{"compound": "BaSrRu2O6", "space_group": "Fm-3m, cubic", "method": "LDA", "DOS within ~0.2 eV of EF [states/eV per atom]": 0.787, "spin polarization near EF [%]": 7.35, "maximum local spin moment [μB]": 0.586}
{"compound": "Ni3Cu2Al5", "space_group": "P4/mmm, tetragonal", "system": "+1.5% uniaxial strain along [110]", "method": "PBEsol", "remark": "doubtful: the k-mesh, or the interpolation on it, may be too coarse", "DOS within ~0.2 eV of EF [states/eV per atom]": 0.260}
{"compound": "CuCoPtNi", "space_group": "Pmmm, orthorhombic", "method": "MS2", "DOS within ~0.2 eV of EF [states/eV per atom]": 0.582, "mean Fermi speed [10⁵ m/s]": 4.710, "spin polarization near EF [%]": -42.66, "maximum local spin moment [μB]": 2.032}
{"compound": "Th2Zn", "space_group": "I4/mcm, tetragonal", "method": "r2SCAN", "DOS within ~0.2 eV of EF [states/eV per atom]": 1.012}
{"compound": "TlGaBi2", "space_group": "P4/mmm, tetragonal", "method": "SCAN", "remark": "doubtful: the k-mesh, or the interpolation on it, may be too coarse", "DOS within ~0.2 eV of EF [states/eV per atom]": 0.424, "mean Fermi speed [10⁵ m/s]": 6.647}
{"compound": "B2 PdMn", "method": "PBE", "remark": "not the ground state", "DOS within ~0.2 eV of EF [states/eV per atom]": 0.535, "mean Fermi speed [10⁵ m/s]": 6.264, "spin polarization near EF [%]": -38.79, "maximum local spin moment [μB]": 3.975, "lab value": "PdMn (CuAuI type, P4/mmm): ordered moment 4.4 μB (for Mn, 298 K, neutron diffraction)"}
{"compound": "WMo", "space_group": "P4/mmm, tetragonal", "system": "on the lattice of WRu", "method": "LDA", "DOS within ~0.2 eV of EF [states/eV per atom]": 1.117, "mean Fermi speed [10⁵ m/s]": 5.127}
{"compound": "Mo2FeB2", "space_group": "P4/mbm, tetragonal", "system": "+2% uniaxial strain along [100], other dimensions held", "method": "PBE", "DOS within ~0.2 eV of EF [states/eV per atom]": 0.543, "spin polarization near EF [%]": -24.88, "maximum local spin moment [μB]": 1.735}
{"compound": "TiNbC2", "space_group": "R-3m, rhombohedral", "method": "PBEsol", "DOS within ~0.2 eV of EF [states/eV per atom]": 0.316, "mean Fermi speed [10⁵ m/s]": 6.152, "directionally averaged bare plasma frequency [eV]": 5.743, "intraband plasma frequency ωp (E ∥ ab) [eV]": 5.702, "c-axis unscreened plasma energy [eV]": 5.824, "directionally averaged resistivity–mean free path product [10⁻¹⁶ Ω m²]": 9.984}
{"compound": "Ru3Ni2Ge2Si3", "space_group": "Cmmm", "method": "PBE+D3(BJ)", "DOS within ~0.2 eV of EF [states/eV per atom]": 0.318}
{"compound": "TcO2", "space_group": "I4_1/amd, tetragonal", "method": "optB86b-vdW", "DOS within ~0.2 eV of EF [states/eV per atom]": 0.834, "E − E(P21/c) [meV per atom]": 326.8}
{"compound": "AgSn", "space_group": "Pmmn, orthorhombic", "method": "r2SCAN", "remark": "doubtful: it relaxed to a cell whose proportions differ from the given one's by over 8%", "DOS within ~0.2 eV of EF [states/eV per atom]": 0.370, "mean Fermi speed [10⁵ m/s]": 10.07}
{"compound": "SrZrTe3", "space_group": "P6_3/mmc, hexagonal", "system": "on the lattice of BaZrTe3", "method": "PW91", "remark": "doubtful", "DOS within ~0.2 eV of EF [states/eV per atom]": 0.413}
{"compound": "FeO", "space_group": "Fm-3m, cubic", "method": "PW91", "DOS within ~0.2 eV of EF [states/eV per atom]": 0.674, "mean Fermi speed [10⁵ m/s]": 3.039, "spin polarization near EF [%]": -99.26, "maximum local spin moment [μB]": 3.543, "lab value": "ordered moment 4.03 μB (for Fe, for the composition Fe₀.₉₉O, at 8 K, by neutron diffraction, on a powder)"}
{"compound": "CuBiOTe", "space_group": "P4/nmm, tetragonal", "system": "-0.5% biaxial strain in the (001) plane", "method": "PBE", "DOS within ~0.2 eV of EF [states/eV per atom]": 0.092, "E_strained − E_unstrained [meV per atom]": 0.460, "half-trace of the in-plane stress tensor (compression negative) [GPa]": -0.594}
{"compound": "AgCuIn", "space_group": "I4mm, tetragonal", "system": "+0.5% uniaxial strain along [001]", "method": "PBEsol", "DOS within ~0.2 eV of EF [states/eV per atom]": 0.252, "mean Fermi speed [10⁵ m/s]": 11.79, "E_strained − E_unstrained [meV per atom]": 0.104, "tension-positive uniaxial stress [GPa]": 0.304}
{"compound": "TaNbCN", "space_group": "Pm, monoclinic", "system": "+2% biaxial strain in the (001) plane, other dimensions held", "method": "r2SCAN", "DOS within ~0.2 eV of EF [states/eV per atom]": 0.550}
{"compound": "SnCd2S3", "space_group": "I4/mmm", "method": "r2SCAN", "remark": "doubtful", "DOS within ~0.2 eV of EF [states/eV per atom]": 0.102}
{"compound": "1T-TaS2", "system": "at 8 GPa", "method": "r2SCAN+rVV10", "DOS within ~0.2 eV of EF [states/eV per atom]": 0.431, "mean Fermi speed [10⁵ m/s]": 6.037}
{"compound": "ZrCrN2", "space_group": "P4/mmm, tetragonal", "method": "r2SCAN", "DOS within ~0.2 eV of EF [states/eV per atom]": 0.326, "mean Fermi speed [10⁵ m/s]": 5.914, "spin polarization near EF [%]": 41.37, "maximum local spin moment [μB]": 3.137}
{"compound": "B1 ZrN", "method": "r2SCAN", "DOS within ~0.2 eV of EF [states/eV per atom]": 0.324, "mean Fermi speed [10⁵ m/s]": 10.46, "Voigt–Reuss–Hill shear modulus [GPa]": 159.9, "modulus of elasticity (Hill average) [GPa]": 399.1, "elastic tensor component C11 [GPa]": 559.5, "elastic tensor component C12 [GPa]": 116.2, "lab value": "shear modulus 159 GPa (NaCl type), Young's modulus 510 GPa (fcc), C11 471 GPa (295 K, neutron scattering), C12 88 GPa (295 K, neutron scattering)"}
{"compound": "B1 InN", "method": "WC", "DOS within ~0.2 eV of EF [states/eV per atom]": 0.021, "Voigt–Reuss–Hill shear modulus [GPa]": 104.9, "modulus of elasticity (Hill average) [GPa]": 263.6, "elastic tensor component C11 [GPa]": 288.7, "elastic tensor component C12 [GPa]": 126.2, "elastic tensor component C44 [GPa]": 124.4}
{"compound": "PtPd2Ni3Si3", "space_group": "Pm, monoclinic", "system": "+2% biaxial strain in the (001) plane", "method": "PBEsol", "DOS within ~0.2 eV of EF [states/eV per atom]": 0.254}
{"compound": "TaSi3C4", "space_group": "Cm, monoclinic", "system": "on the lattice of GeSi3C4", "method": "r2SCAN", "DOS within ~0.2 eV of EF [states/eV per atom]": 0.299}